First-principles data

CuInSSe (#24), ε = -2.25% along [001], all other strain components zero / HSE06 hybrid DFT / calculated VBM–CBM gap 1.09 eV; vs experiment: unstrained CuInSSe (I-42d): band gap = 1.25 eV (powder, diffuse reflectance)
Ag2SiSe3 (Cmc21) / DFT (PBEsol) / bulk modulus K 54 GPa
CuInGa4S8 (#111) / PET-OMAD-S (machine-learned potential) / VRH shear modulus G 24.40 GPa / Hill-averaged Young's modulus 62.27 GPa / elastic stiffness c11 67.57 GPa / elastic stiffness c12 48.95 GPa / elastic stiffness c13 30.76 GPa / elastic stiffness c33 64.66 GPa
Pd5Sn7 (I4mm) / MN15-L / D(E) averaged from about 0.4 eV below to about 0.4 eV above EF 0.350 states/eV per atom
HRhS2 (#31), +2% biaxial strain parallel to (010) / HSE06+D3 (remark: doubtful: the k-points may have missed a band edge, or a crossing of bands) / calculated VBM–CBM gap 1.48 eV
AuIn (#194) / OFR2 / calculated VBM–CBM gap 0.00 eV; vs experiment: AuIn (phase not stated): band gap = 0 eV (a metal, no gap)
HfZrO4 (Pc) / r2SCAN+D3(BJ)-ATM (remark: doubtful: it includes the strain energy of another functional's geometry) / mixing enthalpy with respect to Pca21 HfO2 and Pca21 ZrO2 0.026 meV/atom
Ti3NbN4 (Pm-3m) / DFT (PBEsol) / bulk modulus K 309 GPa
ZnGe2O5 (#15) / DD-RSH-CAM / calculated VBM–CBM gap 5.85 eV
Hf2FeCu (#225) / HSE06 hybrid DFT / calculated VBM–CBM gap 0.00 eV
Li5AuCu4 (#65) / PBEsol+SOC / D(E) averaged from about 0.2 eV below to about 0.2 eV above EF 0.287 states/eV per atom
ScInAlN3 (#156) / DFT-LDA / enthalpy of formation -1.43 eV atom⁻¹
SrAlPt2Sn (#119) / r2SCAN meta-GGA / ρ_calc 9.588 g/cm3 / ⟨dNN⟩ 2.776 angstrom / a-axis length 4.390 angstrom / c-axis lattice parameter 11.21 angstrom / average nearest-neighbor distance at the 4-coordinate Al site 2.622 angstrom
CoNi3 (#166) / HISS / net spin moment 1.19 μB/atom; vs experiment: CoNi3 (Fm-3m): saturation moment per atom = 0.9 μB (extrapolated to 0 K and infinite field, magnetic induction)
Cu2Sb-type MnAlGe, P = 5 GPa / HSE06 hybrid DFT (remark: doubtful) / cell volume per atom 15.4 Å^3/atom; vs experiment: MnAlGe (P4/nmm) at ambient pressure: volume = 15.15 Å³/atom (diffraction)
WZr4TiN6 (#99), cell parameters taken from HfZr4TiN6 / r2SCAN+D3(BJ)-ATM / D(E) averaged from about 0.4 eV below to about 0.4 eV above EF 0.434 states/eV per atom
Lu3N2 (#164), cell parameters taken from Sc3N2 / DFT (PBEsol) / ρλ along the c-axis 66.34 10⁻¹⁶ Ω m²
Ta2V5 (#139), cell parameters taken from Ta2Nb5 / DFT (PBEsol) (remark: without LO-TO splitting) / highest optical phonon frequency at Γ 172 cm-1
TiWS2Te2 (#187), ε = +2% along [11-20], all other strain components zero / HSE06 hybrid DFT / calculated VBM–CBM gap 0.00 eV
NiAl7 (#225) / r2SCAN meta-GGA (remark: doubtful: the k-mesh, or the interpolation on it, may be too coarse) / D(E) averaged from about 0.2 eV below to about 0.2 eV above EF 0.458 states/eV per atom
YAl2B2N5 (Imm2) / DFT (PBEsol) / cell volume per atom 9.4 Å^3/atom
InAl4PAs4 (R3m), +2% biaxial strain in the (0001) plane / HSE06 hybrid DFT / calculated Eg (direct) 1.793 eV
CsCl-type RuSi (#221), uniaxial strain ε = -1.2% along [111] / PET-OMAD-S (machine-learned potential) (remark: without LO-TO splitting) / highest optical phonon frequency at Γ 270 cm-1
C2INO (P-1) / rVV10 (remark: without LO-TO splitting) / highest optical phonon frequency at Γ 2191 cm-1